First-principles data

TM run on Ti3AlC2 (space group P63/mmc), -3% biaxial strain in the (11-20) plane finished: mean density of states in a window of roughly ±0.4 eV centred on EF = 0.304 states/eV per atom, strain energy Es = 30.00 meV atom⁻¹, average of the two in-plane principal stresses (tension taken as positive) = -12.95 GPa
OFR2 run on CuGdO3 (space group #167) finished: mean density of states in a window of roughly ±0.2 eV centred on EF = 0.243 states/eV per atom, spin polarisation in the vicinity of the Fermi level = -2.08 %, largest single-site spin moment (m_max) = 6.652 μB
r²SCAN run on VC (space group #187) finished: volume = 9.3 Å³/atom; vs observed: VC (Fm-3m): volume = 9.14 Å³/atom (diffraction)
GGA-PBEsol run on Al4Ga2N3As3 (space group #156) (remark: without LO-TO splitting) finished: ω_max(Γ) = 696 cm-1
DFT-LDA run on LaNiO2 (space group P4/mmm) finished: total magnetic moment per atom = 0.03 Bohr magnetons per atom
GGA-PBEsol run on W3Co (space group #225) (remark: without LO-TO splitting) finished: ω_max(Γ) = 200 cm-1
GGA-PBEsol run on Au7PtHf (space group #44) finished: wavenumber of the lowest-lying optical phonon at the Brillouin zone centre (negative if imaginary) = 63.73 cm-1
GGA-PBEsol run on Pt3TeSe3S2 (space group #8) finished: volume = 20.4 Å³/atom
r²SCAN run on CuZn3Au12 (space group #229), (001) plane strained biaxially by +2.4% (remark: doubtful: the k-mesh, or the interpolation on it, may be too coarse) finished: mean density of states in a window of roughly ±0.4 eV centred on EF = 0.307 states/eV per atom
PET-MAD-S 1.6 (machine-learned potential) run on Hf3Pd2In3 (space group P-62m) (remark: without LO-TO splitting) finished: ω_max(Γ) = 172 cm-1
DFT-LDA run on CoIn4Cu5 (space group P3m1) finished: total magnetic moment per atom = 0.00 Bohr magnetons per atom
SOGGA11 run on CrMn2ZnO6 (space group #146) (remark: doubtful: the average over energy may be far from the value at the Fermi level itself, and can even change the other way) finished: mean density of states in a window of roughly ±0.2 eV centred on EF = 0.308 states/eV per atom, spin polarisation in the vicinity of the Fermi level = 76.24 %
HSE run on IrCo3 (space group Imm2), +1.6% biaxial strain in the (001) plane, other dimensions held finished: calculated bandgap energy = 0.00 eV
N12 run on BaB2PbO6 (space group #148) finished: average electron effective mass = 0.97 m₀
r²SCAN run on AgAu8Si2 (space group #12) finished: mean density of states in a window of roughly ±0.4 eV centred on EF = 0.273 states/eV per atom
GGA-PBEsol run on MgScIn6 (space group P4/mmm) finished: mean density of states in a window of roughly ±0.2 eV centred on EF = 0.576 states/eV per atom